Q: What does PBEsol+SOC give for rhombohedral vanadium disulfide in R-3m (under biaxial strain of +1.6% in the (0001) plane, other dimensions fixed)?
A: The density of states within about 0.2 eV of the Fermi energy is 0.641 states/eV per atom, the maximum local spin moment is 0.418 Bohr magnetons and the maximum on-site orbital magnetic moment (absolute value) is 0.005 Bohr magnetons.

Task: estimate the LDA result for tetragonal NbTi₂AlB (niobium titanium aluminum boride) in P4/mmm (lattice parameters set to HfTi₂AlB values).
Answer: density of states within about 0.2 eV of the Fermi energy 0.682 states/eV per atom

Task: estimate the r2SCAN+D3(BJ)-ATM result for stannite Cu2CdSiTe4 in I-42m (+1% biaxial strain in the (110) plane).
Answer: E_strained − E_unstrained 1.734 meV per atom and average in-plane stress (tensile positive) 0.999 GPa

Task: estimate the r2SCAN result for tetragonal ordered Cs₀.₅K₀.₅NaTe in P4mm (biaxially strained by -1.2% in the (110) plane).
Answer: atomic volume 38 Å3/atom

Task: estimate the HSE06 result for monoclinic ordered Ba₀.₂₅Ca₀.₂₅Sr₀.₅Au₂ in C2/m.
Answer: atomic volume 26 Å3/atom

Q: What does PBEsol give for rhombohedral ordered Cd₀.₂Hg₀.₂Zn₀.₆S in R3m?
A: The elastic stiffness constant C13 is 48.10 GPa, the elastic stiffness constant C33 is 129.4 GPa, the elastic stiffness constant C44 is 21.60 GPa, the Voigt-Reuss-Hill Poisson ratio ν_VRH is 0.340, the longitudinal wave velocity of the polycrystalline aggregate is 4.435 km s⁻¹ and the polycrystalline transverse sound velocity is 2.182 km s⁻¹.

Task: estimate the r2SCAN-L result for rhombohedral ordered ScSb₀.₅As₀.₅ in R-3m.
Answer: density of states within about 0.2 eV of the Fermi energy 0.160 states/eV per atom and mean carrier speed at the Fermi energy 6.206 10⁵ m/s

Task: estimate the r2SCAN result for rhombohedral ordered Zn₀.₅Mg₀.₅Se₀.₂₅Te₀.₇₅ in R3m (uniaxially strained by +1% along [11-20]) (remark: without LO-TO splitting).
Answer: highest-frequency Γ mode without LO–TO splitting 290 cm^-1

Task: estimate the PBEsol+DMFT result for cubic NbSi (niobium silicide) in P2₁3.
Answer: largest long-lived d-shell local moment in the paramagnetic state 0.083 Bohr magnetons, max. d-shell μ_inst 1.723 Bohr magnetons and QP mass enhancement 1.075

Task: estimate the HSE06 result for HfPtZn2 in Fm-3m.
Answer: density of states within about 0.2 eV of the Fermi energy 0.266 states/eV per atom and mean carrier speed at the Fermi energy 5.302 10⁵ m/s

Q: What does PBEsol give for trigonal BaCa₂Sb₂ (barium calcium antimonide) in P-3m1 (remark: without LO-TO splitting)?
A: The highest-frequency Γ mode without LO–TO splitting is 184 cm^-1.

Q: What does MACE-MPA-0 (machine-learned potential) give for tetragonal K₂RbTeH in P4/mmm?
A: The compression modulus is 18 GPa.

Task: estimate the r2SCAN+rVV10 result for rhombohedral Nb₃W₃AlSn intermetallic in R3.
Answer: formation energy -0.1 eV/atom

Q: What does PET-MAD-S 1.6 (machine-learned potential) give for tetragonal Al₂GaP₂As in I-4m2?
A: The elastic stiffness constant C44 is 58.72 GPa, the Voigt-Reuss-Hill Poisson ratio ν_VRH is 0.247, the estimated Vickers hardness (empirical correlation) is 6.828 GPa, the longitudinal wave velocity of the polycrystalline aggregate is 6.291 km s⁻¹, the polycrystalline transverse sound velocity is 3.646 km s⁻¹ and the Debye temperature Θ_D from the average sound velocity is 435.3 K.

Q: What does r2SCAN give for monoclinic AgBSe₂ in C2/m (remark: without LO-TO splitting)?
A: The highest-frequency Γ mode without LO–TO splitting is 993 cm^-1.

Q: What does PBEsol give for YScIn2N4 in C2/m (+2.4% biaxial strain in the (001) plane, other dimensions held)?
A: The E_strained − E_unstrained is 17.93 meV per atom and the average in-plane stress (tensile positive) is 8.902 GPa.

Q: What does HSE06+D3(BJ) give for monoclinic Se₂Cl in C2/m?
A: The theoretical minimum direct band gap is 1.920 eV.

Task: estimate the r2SCAN result for rhombohedral MgHfN₂ (magnesium hafnium nitride) in R-3m (uniaxially strained by -0.5% along [0001]).
Answer: mean strain normal to the load axis 0.061 %

Task: estimate the SCAN+rVV10 result for monoclinic ordered In₀.₅Al₁.₅NAs in Cm.
Answer: density of states within about 0.2 eV of the Fermi energy 0.090 states/eV per atom

Task: estimate the PBEsol result for trigonal AgCuAl intermetallic in P-3m1.
Answer: lowest optical phonon frequency at Γ (imaginary shown as negative) 70.82 cm^-1

Q: What does optB88-vdW give for tetragonal RuSn₂ intermetallic in I4/mcm (biaxially strained by -0.8% in the (100) plane)?
A: The theoretical energy band gap is 0.0 eV.

Q: What does PBEsol on HSE06 bands + spin-orbit coupling give for CuPt-ordered In₀.₅Al₀.₅P (uniaxially strained by +1% along [0001])?
A: The isotropic average of the electron mobility at T = 300 K is 326.4 cm²/Vs, the electron mobility parallel to the applied stress at 300 K is 417.8 cm²/Vs, the mean electron mobility transverse to the applied stress at 300 K is 280.6 cm²/Vs, the one-third of the trace of the hole mobility tensor at 300 K is 167.9 cm²/Vs and the mean hole mobility transverse to the applied stress at 300 K is 223.6 cm²/Vs.
Experimentally, In0.5Al0.5P (alloy, F-43m) has an electron mobility of 400 cm²/(V s) (1e+17 carriers per cm³, 300 K, n-type, Se-doped).

Q: What does PBEsol give for cubic Fr₂LuAgBr₆ (francium lutetium silver bromide) in Fm-3m?
A: The static dielectric constant ε_0 is 10.

Task: estimate the LDA result for Co3Al in Fm-3m.
Answer: density of states within about 0.2 eV of the Fermi energy 1.401 states/eV per atom, mean carrier speed at the Fermi energy 1.721 10⁵ m/s, spin polarisation of the electronic states near the Fermi level -66.32 % and maximum local spin moment 1.488 Bohr magnetons

Q: What does rev-vdW-DF2 give for CsCl-type iron monosilicide (biaxially strained by -1% in the (111) plane)?
A: The density of states within about 0.2 eV of the Fermi energy is 0.356 states/eV per atom, the E_strained − E_unstrained is 2.058 meV per atom and the average in-plane stress (tensile positive) is -3.364 GPa.

Q: What does MN12-SX give for wurtzite BeO in P63mc (+2% biaxial strain in the (10-10) plane, other dimensions held)?
A: The theoretical minimum direct band gap is 9.136 eV.
Measurements on unstrained BeO (wurtzite, P63mc) find a band gap of 10.6 eV.

Q: What does optPBE-vdW give for tetragonal Au₃Al intermetallic in P4/mmm?
A: The atomic volume is 18 Å3/atom.

Task: estimate the r2SCAN result for cubic MgYZnGa intermetallic in F-43m (lattice parameters set to MgYAuGa values).
Answer: theoretical energy band gap 0.0 eV

Q: What does rev-vdW-DF2 give for trigonal silicon phosphide in P-3m1 (biaxially strained by -1% in the (0001) plane)?
A: The atomic volume is 20 Å3/atom.
Experimentally, unstrained SiP (Cmc21) has a volume of 20.64 Å³/atom (293 K, diffraction).

Q: What does DD-RSH-CAM give for CaReF6 in R-3m (on the lattice of SrReF6)?
A: The theoretical energy band gap is 9.0 eV.

Q: What does GW (G₀W₀@HSE06) give for triclinic Ag₄S₃O₃ in P1 (biaxially strained by -1% in the (100) plane) (remark: doubtful)?
A: The theoretical minimum direct band gap is 1.055 eV.

Q: What does PET-OMAD-S (machine-learned potential) give for Na2CuSiS2Se2 in Fmm2?
A: The lowest optical phonon frequency at Γ (imaginary shown as negative) is 69.54 cm^-1.